First-principles data

Ga4Se3S (space group Pmn21) was studied in r²SCAN+rVV10, where its calculated width of the largest electronic gap close to EF equals 1.488 eV and its calculated energy gap between occupied and unoccupied states equals 1.488 eV. Within HSE, RbGeO6I (space group P312) is found to have a calculated VBM–CBM gap of 4.75 eV. A (11-20) slab of LaNiO6I (space group P312) (film 10.4 angstroms in thickness) was studied in SOGGA, where its largest atomic spin magnetic moment equals 0.740 μ_B. In2BiTe (space group Cmcm) was studied in WC, where its electronic density of states near the Fermi level (within about 0.2 eV) equals 0.319 states/eV per atom. A (11-20) slab of TaAl (space group P63/mmc) (film 8.7 angstroms in thickness) was studied in TM (remark: doubtful), where its electronic density of states near the Fermi level (within about 0.2 eV) equals 0.699 states/eV per atom. Within SOGGA, a Ge-on-Al substitution (Ge_Al) (8-fold site) in HfNi4Al3 (space group R-3m) (site fraction 1/12) (remark: doubtful: it includes the strain energy of another functional's geometry) is found to have a substitution energy of 0.84 eV. BaBi2F12 (space group P-1) was studied in rVV10, where its heat of formation equals -2.39 eV/atom. Within GGA-PBEsol, a neutral N vacancy defect (Vac_N) (site 2 of 3) in Sr2LaNbN4 (space group Pmn21) (calculated in a cell of 32 atoms) (remark: doubtful: the moment doesn't fit the electron count, so bands are partly filled on this k-mesh) is found to have a total magnetization of the cell of 0.851 μ_B and a largest atomic spin magnetic moment of 0.049 μ_B. Within PET-MAD-S 1.6+D3(BJ) (machine-learned potential), Sn2PtS5Se (space group Cm) is found to have a heat of formation of -0.57 eV/atom. BaZn3Al4 (space group P4/mmm) was studied in OFR2, where its electronic density of states near the Fermi level (within about 0.4 eV) equals 0.339 states/eV per atom. Fe6Co (space group R-3m) was studied in r²SCAN, where its magnetization M equals 2.45 Bohr magnetons per atom. A (110) slab of FeIr2Ni8 (space group C2/m) (film 6.8 angstroms in thickness) was studied in HSE, where its magnetization M equals 1.13 Bohr magnetons per atom. A P-on-Si substitution (P_Si) in La4SiAs2Se (space group P2/m) (site fraction 1/4) was studied in r²SCAN+SOC (remark: doubtful: the average over energy may be far from the value at the Fermi level itself, and can even change the other way), where its electronic density of states near the Fermi level (within about 0.4 eV) equals 0.214 states/eV per atom. Neutral In on the Fe site (In_Fe) in NbFe2In (space group Fm-3m) (calculated in a cell of 32 atoms) was studied in GGA-PBEsol (remark: doubtful), where its average outward displacement of the defect's nearest neighbors equals 0.108 Å and its greatest distance moved by any host atom equals 0.124 Å. Within HISS, a (110) slab of VN (space group I41md) (film 7.5 angstroms in thickness) (remark: doubtful: it includes the strain energy of another functional's geometry) is found to have a surface formation energy of 3.32 J/m². Within MS2, PtS2 (space group P63mc) is found to have a calculated VBM–CBM gap of 1.10 eV. When PtS2 (P-3m1) is measured, the band gap is 0.7 eV (powder, quoted from Hulliger).